Calculated properties

* Zn3Al2Te6 in Pmm2: HSEsol volume 29.5 Å³ per atom
* CaCl<sub>2</sub> in R-3m, #166: r2SCAN+rVV10 volume 27.3 Å³ per atom [experiment: CaCl2 (Pnnm): volume 28.09 Å³/atom (diffraction)]
* baddeleyite-type NbON in P21/c: DFT-r2SCAN volume 10.7 Å³ per atom [experiment: volume 10.65 Å³/atom (diffraction)]
* VMnSb4 in I422: DFT-r2SCAN volume 21.2 Å³ per atom